Mg3MnNi2 (Fd-3m) was studied in DFT-r2SCAN, where its volume equals 15.7 Å³ per atom.
Within r²SCAN+U, Lu24Cu7NbO48 (P1) is found to have a volume of 12.3 Å³ per atom.
Within r²SCAN+U, Na3TlFe2O6 (C2/m) is found to have a volume of 11.6 Å³ per atom.
In experiments on Mn2VGa (Fm-3m), the volume is 14.15 Å³/atom (diffraction). Mn2VGa (Fm-3m) was studied in DFT-r2SCAN, where its volume equals 13.9 Å³ per atom.
Within DFT-r2SCAN, CeAgSn (P63mc) is found to have a volume of 25.9 Å³ per atom.
HfV2O6 (Pbcn) was studied in r²SCAN+U, where its volume equals 10.2 Å³ per atom.
FeNi2 (Immm) was studied in DFT-r2SCAN, where its volume equals 10.9 Å³ per atom.
Ti4CrBi2 (I4/mcm) (no spin) was studied in DFT-r2SCAN, where its volume equals 20.1 Å³ per atom.
Within DFT-r2SCAN, SrZrSe3 (Pnma) is found to have a volume of 26.2 Å³ per atom.
GeSb2Se4 (R3m) was studied in r²SCAN+rVV10, where its volume equals 25.9 Å³ per atom.
Within DFT-r2SCAN, La2IrCu3 (R-3m) is found to have a volume of 18.2 Å³ per atom.
Within DFT-r2SCAN, Ag4SnP10 (R3m) is found to have a volume of 20.2 Å³ per atom.
Within r²SCAN+rVV10, AgPd8Se15 (R3) is found to have a volume of 19.8 Å³ per atom.
Within DFT-r2SCAN, CaLaGe3 (Cmcm) is found to have a volume of 25.2 Å³ per atom.
AlTe (P63/mmc) was studied in rev-vdW-DF2, where its volume equals 31.4 Å³ per atom.
Within DFT-r2SCAN, ordered ScSb0.5P0.5 (P63/mmc) is found to have a volume of 22.0 Å³ per atom.
ordered CdTe0.5Se0.5 (I-42d) was studied in DFT-HSE06, where its volume equals 32.0 Å³ per atom.
Within DFT-r2SCAN, LaCu3O4 (Pm-3n) is found to have a volume of 11.9 Å³ per atom.
La3GaSe2 (Immm) was studied in r²SCAN+rVV10, where its volume equals 29.2 Å³ per atom.
Within r²SCAN+rVV10, ZrCu6Si2 (P4/mmm) is found to have a volume of 12.9 Å³ per atom.
Measurements on Au3F8 (P21/c) find a volume of 14.71 Å³/atom (diffraction). Au3F8 (P21/c) was studied in r²SCAN+rVV10, where its volume equals 14.0 Å³ per atom.
In experiments on Cu2MgSiSe4 (Pmn21), the volume is 21.98 Å³/atom (293 K, diffraction). wurtz-stannite Cu2MgSiSe4 was studied in DFT-HSE06, where its volume equals 22.3 Å³ per atom.
Within DFT-r2SCAN, Cu8As (Cmcm) is found to have a volume of 12.0 Å³ per atom.
Within r²SCAN+rVV10, FeIn31Te16S32 (Cm) is found to have a volume of 30.8 Å³ per atom.
In experiments on PbS (Fm-3m), the volume is 26.15 Å³/atom (diffraction). PbS (Cmcm) was studied in vdW-DF3-opt2, where its volume equals 25.9 Å³ per atom.
Within r²SCAN+rVV10, MgRh2Ge (Fm-3m) is found to have a volume of 13.7 Å³ per atom.
In3GeO6 (R-3) was studied in DFT-r2SCAN, where its volume equals 12.8 Å³ per atom.
Zn2Mn3O8 (P63mc) was studied in DFT-r2SCAN, where its volume equals 10.1 Å³ per atom.
Within HSEsol, BeSe (P63/mmc) is found to have a volume of 14.4 Å³ per atom.
Hf3ZrN (Cm) was studied in DFT-r2SCAN, where its volume equals 18.8 Å³ per atom.
AgCuHgSnSe4 (I-4) was studied in DFT-r2SCAN, where its volume equals 26.4 Å³ per atom.
Within DFT-HSE06, GaTa3O9 (C2/c) is found to have a volume of 16.6 Å³ per atom.